{"compound": "RbCuTe", "space_group": "P4/nmm", "system": "-0.5% biaxial strain in the (001) plane", "method": "HSE06", "calculated smallest direct gap [eV]": 1.172}
{"compound": "zinc-blende aluminium phosphide", "space_group": "F-43m, cubic", "method": "LDA", "calculated smallest direct gap [eV]": 3.233, "experiment": "smallest direct gap = 3.63 eV (zincblende, 4 K, optical)"}
{"compound": "MgZnSSe", "space_group": "P3m1, trigonal", "method": "PBE", "calculated smallest direct gap [eV]": 1.656}
{"compound": "CdHgZn2S4", "space_group": "Cm, monoclinic", "system": "ε_biax = -3% in the (100) plane, all other strains zero", "method": "AM05", "calculated smallest direct gap [eV]": 1.099}
{"compound": "GeTi3O8", "space_group": "P312", "system": "-4.5% uniaxial strain along [0001], other dimensions held", "method": "HSE06", "calculated smallest direct gap [eV]": 5.312}
{"compound": "KMgP", "space_group": "P4/nmm, tetragonal", "system": "under biaxial strain of -1.5% in the (110) plane", "method": "WC", "calculated smallest direct gap [eV]": 1.918}
{"compound": "Sn3GeO8", "space_group": "P2, monoclinic", "method": "HSE06@PBE", "calculated smallest direct gap [eV]": 3.044}
{"compound": "rock-salt NaBr", "space_group": "Fm-3m", "method": "LDA", "calculated smallest direct gap [eV]": 3.633, "experiment": "band gap = 7.7 eV (single crystal)"}
{"compound": "MgZnO2", "space_group": "Cm, monoclinic", "system": "+2.4% uniaxial deformation along [010]", "method": "HSE06@PBE", "calculated smallest direct gap [eV]": 3.625, "experiment": "MgZnO2 (alloy, P63mc): band gap = 4.5 eV (film)"}
{"compound": "PbCdS2", "space_group": "Cm, monoclinic", "method": "AM05", "calculated smallest direct gap [eV]": 1.462}
{"compound": "K4PbO4", "space_group": "P-1", "system": "at 1.5 GPa", "method": "PBE", "calculated smallest direct gap [eV]": 1.911}
{"compound": "Li3SrScTe4", "space_group": "P-43m, cubic", "method": "PBE0", "calculated smallest direct gap [eV]": 3.663}
{"compound": "Ca2ZrHfO6", "space_group": "Fm-3m", "system": "on the lattice of Sr2ZrHfO6", "method": "PBE+rVV10L", "calculated smallest direct gap [eV]": 3.443}
{"compound": "ZrSiO4", "space_group": "F-43m", "method": "PBE", "calculated smallest direct gap [eV]": 4.955}
{"compound": "Ta3VO10", "space_group": "Pm, monoclinic", "system": "ε_biax = +3.6% in the (001) plane, all other strains zero", "method": "LDA", "calculated smallest direct gap [eV]": 1.462}
{"compound": "wurtzite indium(III) nitride", "system": "under biaxial strain of +1.2% in the (0001) plane", "method": "SCAN", "remark": "doubtful: the gap is so narrow that the bands may be crossed or inverted", "calculated smallest direct gap [eV]": 0.072, "experiment": "unstrained InN (P63mc): band gap = 0.7 eV (300 K, direct)"}